First-principles data

cubic GdIn3 (Pm-3m); HSE06 hybrid DFT; ΔE_f: -0.5 eV per atom
marcasite-type RuP2 (Pnnm); r2SCANh; computed electronic band gap: 1.1 eV; vs experiment: optical gap 1.0 eV (ceramic, 298 K, approximate, sintered, diffuse reflectance)
hexagonal BaV6O11 (P63/mmc); rev-vdW-DF2; net magnetization: 0.1 μB/atom
sillenite-type Bi12SiO20; vdW-DF-cx; elastic stiffness c33: 134 GPa; elastic stiffness c44: 27.8 GPa; elastic stiffness c66: 27.8 GPa; vs experiment: C44 24.7 GPa
monoclinic BiMnO3 (C2/c); r2SCAN+U; cell parameter a: 9.582 Å; lattice constant b: 5.634 Å; c lattice constant: 9.891 Å; lattice angle β: 110.74 deg; vs experiment: a = 9.552, b = 5.627, c = 9.878 Å (single crystal, 300 K, single-crystal X-ray diffraction, on the paper's own axes)
chromite (FeCr2O4); HSE06 hybrid DFT; spin moment per Fe atom: 3.33 μB; spin moment per Cr atom: 2.47 μB
dimorphite (As4S3) (Pnma); LAK; mean atomic volume: 30 A^3/atom; vs experiment: volume 26.28 Å³/atom (diffraction)
Na6Si3OS8 (P21/c); vdW-DF2; mean atomic volume: 23 A^3/atom
xenotime TmPO4; r2SCAN+rVV10; elastic stiffness c33: 409 GPa; elastic stiffness c44: 89.5 GPa; elastic stiffness c66: 22.3 GPa; vs experiment: C44 67 GPa (zircon, earlier measurement), C66 16 GPa (zircon, earlier measurement)
L21 Cu2MnAl; r2SCAN meta-GGA; energy required to separate the solid into free neutral atoms: 3.88 eV per atom
orthorhombic EuMnO3 (Pnma); r2SCAN0; ΔE_f: -2.7 eV per atom
baddeleyite-type HfO2, geometry optimized with r2SCAN; mTASK; computed electronic band gap: 5.7 eV; vs experiment: band gap 5.9 eV